Calculated properties

* GaZnLa (P63mc, hexagonal): DFT (PBEsol) atomic volume 22.2 Å3/atom
* CTe2 (Cmce): SCAN+rVV10 energy relative to the Pa-3 phase -15.71 meV atom⁻¹
* Ir8W (I4/mmm, tetragonal): GFN1-xTB (tight binding) atomic volume 15.4 Å3/atom
* Au2Nb (Immm, orthorhombic): PET-OMat-S (machine-learned potential) (remark: without LO-TO splitting) maximum zone-center phonon frequency (no LO-TO splitting) 166 cm-1
* NbTi4C3N2 (R-3m, rhombohedral): r2SCAN meta-GGA a-axis length 3.059 Å, c 37.55 Å, volumetric mass density 5.706 g cm⁻³, average distance from each atom to its closest neighbor 2.149 Å
* KIBr2 (P63/mmc, hexagonal): r2SCAN meta-GGA elastic constant C44 -0.42 GPa
* Al2PSb (Ama2): DFT (PBEsol) energy relative to the I-42d ordering 27.42 meV atom⁻¹
* NpO2F2 (neptunyl fluoride) (R-3m, rhombohedral), +3% [11-20] uniaxial strain: rVV10 (remark: without LO-TO splitting) maximum zone-center phonon frequency (no LO-TO splitting) 915 cm-1
* Mo3S5Se (R3): rev-vdW-DF2 (remark: doubtful: this method may have relaxed the cell to another structure than the given one) direction-averaged hole mass mh (harmonic mean) 0.786 m₀
* FeUSe3 (Cmcm, orthorhombic): HSE06 hybrid DFT highest spin magnetic moment among all atomic sites 2.032 μB
* AlCo2Si2 (P-3m1, trigonal): r2SCAN meta-GGA a-axis length 3.891 Å, c 4.583 Å, volumetric mass density 5.554 g cm⁻³, average distance from each atom to its closest neighbor 2.270 Å, minimum first-shell coordination distance d_min of Al 2.366 Å, maximum distance from Al to its first-shell neighbors 2.366 Å
* L21 SnNi2Zr: r2SCAN meta-GGA ΔEf -0.51 eV/atom
* PdPt7 (Fm-3m, cubic), under 12 GPa: GFN1-xTB (tight binding) atomic volume 16.2 Å3/atom
* BiCaK (P4/nmm, tetragonal): PET-OMAD-S+D3(BJ) (machine-learned potential) lowest Γ-point phonon frequency excluding acoustic modes (imaginary reported as negative) 56.88 cm-1
* BaB2GeO6 (R-3): SevenNet-l3i5 (machine-learned potential) Voigt–Reuss–Hill shear modulus 48.77 GPa, E_VRH 127.6 GPa, elastic constant C11 265.1 GPa, elastic constant C12 80.63 GPa, elastic constant C13 74.28 GPa, elastic constant C33 108.7 GPa
* ZrSiO4 (zirconium silicate) (Pmmm, orthorhombic): r2SCAN meta-GGA electron effective mass m* 0.70 m₀
* V4W4Sn (Imm2), at 4 GPa: MACE-MPA-0 (machine-learned potential) atomic volume 15.2 Å3/atom
* Cr4SbP7 (P1, triclinic), under 5 GPa: DFT (PBEsol) density of states N(E) averaged over approximately EF ± 0.4 eV 0.414 states/eV per atom
* RbTe (Pbam, orthorhombic), +2.4% [100] uniaxial strain: DFT-LDA calculated lowest direct bandgap 0.857 eV
* GaK3P2 (C2/c, monoclinic): r2SCAN meta-GGA mean distance between the gallium site and the 2 closest atoms 2.147 Å
* In6AlAs6Bi (R3m, rhombohedral): SevenNet-l3i5 (machine-learned potential) lowest Γ-point phonon frequency excluding acoustic modes (imaginary reported as negative) 19.83 cm-1
* InPdF6 (P2/c, monoclinic): DFT (PBEsol) atomic volume 14.3 Å3/atom
* Fe2CrTiTa4 (P4/mmm, tetragonal): r2SCAN meta-GGA (remark: doubtful) atomic volume 15.1 Å3/atom
* Ru6CoNi (Pm-3): DFT (PBEsol) ΔEf 0.39 eV/atom
* Ti4C2PSe (P-6m2, hexagonal): MACE-MPA-0 (machine-learned potential) compression modulus 175 GPa
* C17H22O5S (P1, triclinic), under 3 GPa: rVV10 a-axis length 7.057 Å, b lattice parameter 7.702 Å, c 8.143 Å, volumetric mass density 1.609 g cm⁻³, average distance from each atom to its closest neighbor 1.159 Å, minimum first-shell coordination distance d_min of S 1.834 Å [experiment: C17H22O5S (P1): a = 7.61, b = 8.278, c = 8.347 Å (single crystal, 100 K, single-crystal X-ray diffraction, on the paper's own axes)]
* Ta2Li2SeTe3 (P3m1, trigonal), under 4 GPa: r2SCAN meta-GGA compression modulus 78 GPa
* UO2H2 (R-3m, rhombohedral): HSE06+D3(BJ) (remark: doubtful) direction-averaged hole mass mh (harmonic mean) 0.734 m₀
* AlPd3Au3Pt (C2/c, monoclinic): r2SCAN meta-GGA atomic volume 15.7 Å3/atom
* L12 Co3V, +1% equibiaxial strain in (111): DFT (PBEsol) density of states N(E) averaged over approximately EF ± 0.2 eV 0.889 states/eV per atom, mean carrier speed at the Fermi energy 2.690 10⁵ m/s, strain energy per atom 3.874 meV atom⁻¹, avg. in-plane stress (+ = tension) 6.103 GPa
* VCo (Pm-3m, cubic), -0.5% [110] uniaxial strain: LAK calculated band gap Eg 0.00 eV
* SnBe2GePAs3 (P1, triclinic), under 1.5 GPa: HSE06 hybrid DFT electron effective mass m* 0.31 m₀